Calculated properties

* GeSi4H2 [P-3m1]: r2SCAN+D4 E_form 0.0 eV/atom
* YScS₃ [Pnma, no. 62], (101) face: r2SCAN+rVV10 surface energy per unit area 0.9 J/m²
* Hf₃Zr₂Nb₃N₈ [Im3̄m, no. 229]: r2SCAN meta-GGA E_form -1.6 eV/atom
* La5Ni2Si3 [P21/m]: r2SCAN meta-GGA calculated energy gap 0.0 eV
* V₃AuC₂ [P2/m, no. 10]: r2SCAN meta-GGA shear modulus μ 94 GPa, Young's modulus 247 GPa
* Pt₃Tl [P6₃/mmc, no. 194]: r2SCAN meta-GGA compression modulus 191 GPa
* Pb3Ta4O13 [R3m]: r2SCAN meta-GGA compression modulus 125 GPa
* PbCd₁₄Te₁₆ [P4̄2m, no. 111], (104) face: r2SCAN+rVV10 (remark: may be polar) surface energy per unit area 0.4 J/m²
* BaMgTe₂ [R3̄m, no. 166]: r2SCAN+rVV10 mean atomic volume 34 Å^3/atom
* TmZrGa₄ [I4̄m2, no. 119], (001) face: RPBE (remark: on the Tm side of (001), next to Ga and Tm) RPBE activation energy for N₂ dissociation from the gas phase 0.34 eV, dissociation barrier of adsorbed N₂ (RPBE) 0.63 eV, DFT-RPBE transition state energy for dissociative chemisorption of N₂ 0.34 eV, final-state energy E_FS for N₂ dissociation (adjacent fragments, RPBE) -1.58 eV
* MoReSi₃ [I4mm, no. 107]: r2SCAN meta-GGA E_form -0.3 eV/atom
* Ag8Ru8O27 [P1]: r2SCAN meta-GGA shear modulus μ 68 GPa, Young's modulus 176 GPa
* sillenite-type Bi₁₂TiO₂₀: r2SCAN meta-GGA E_form -1.5 eV/atom
* CsPt₃In₅Ga [Pmmn, no. 59], (001) face: r2SCAN+rVV10 WF 1.8 eV
* HfMo2O6 [P21/c]: r2SCAN+U compression modulus 230 GPa
* GaCrSe₃ [R3m, no. 160]: r2SCAN+rVV10 shear modulus μ 27 GPa, Young's modulus 68 GPa
* RbTh₂(AsO₄)₃ [C2/c, no. 15]: r2SCAN meta-GGA electronic dielectric permittivity ε_el (r2SCAN meta-GGA) 3.37
* KTiO2 [R-3m]: r2SCAN meta-GGA mean atomic volume 13 Å^3/atom
* AuSn₂Se₄ [R3̄m, no. 166]: r2SCAN+rVV10 crystal density 7.40 g/cm^3, E_coh per atom 3.41 eV/atom, electronic DOS g(E_F) 0.21 per eV per atom
* K₂TiS₃ [C2/c, no. 15]: r2SCAN+rVV10 mean atomic volume 26 Å^3/atom
* ordered LiMg₀.₅Cd₀.₅TeBr [Pmc2₁, no. 26]: r2SCAN meta-GGA net spin moment 0.0 Bohr magnetons per atom
* Ga2P2HF [Pmn21]: r2SCAN+rVV10 mean atomic volume 18 Å^3/atom
* Li₂MgB₄C₄ [P2/c, no. 13]: r2SCAN+rVV10 E_form -0.3 eV/atom
* Ba₂CuS₃ [Immm, no. 71], (001) face: r2SCAN+rVV10 surface energy per unit area 0.4 J/m²
* NaLa₄Rh₆Ga₆ [Im3̄m, no. 229]: r2SCAN meta-GGA mean atomic volume 20 Å^3/atom
* Zr₂Nb₃AlGeSi₂ [P4₁, no. 76], (110) face: r2SCAN meta-GGA (remark: on (110), next to Nb and Zr) energy barrier for dissociating gaseous CH₄ on the surface (r²SCAN) 0.07 eV, energy of the CH₄ dissociation transition state with the r2SCAN functional 0.07 eV
* LiNi₂ScO₄ [Cmmm, no. 65]: r2SCAN+U+rVV10 mean atomic volume 9 Å^3/atom
* YNi₂Zn₃ [P6/mmm, no. 191]: r2SCAN meta-GGA net spin moment 0.0 Bohr magnetons per atom
* ordered Cs₀.₅Li₀.₅Nb₁₁Bi₂ [P4mm, no. 99], no spin: r2SCAN+rVV10 E_form -0.1 eV/atom
* tungstenite (WS₂) [P6₃/mmc, no. 194]: r2SCAN, of the electrons alone, at long wavelengths refractive index (RI) 3.264, refractive index anisotropy (Δn) 1.310; vs measured: refractive index 3.75 (at 1550 nm, in the basal plane, spectroscopic ellipsometry), size of the birefringence 1.31 (roughly, optically negative, for light of 1,550 nm, by spectroscopic ellipsometry, on exfoliated multilayer flakes)
* Nd₆ThSe₈ [Fm3̄m, no. 225]: r2SCAN meta-GGA mean atomic volume 28 Å^3/atom
* Cu₆SnO₈ [Fm3̄m, no. 225]: r2SCAN+U maximum local moment m_max 0.62 Bohr magnetons, magnetization 0.00 T, energy by which FM order is favored over the best competing order -48 meV per magnetic atom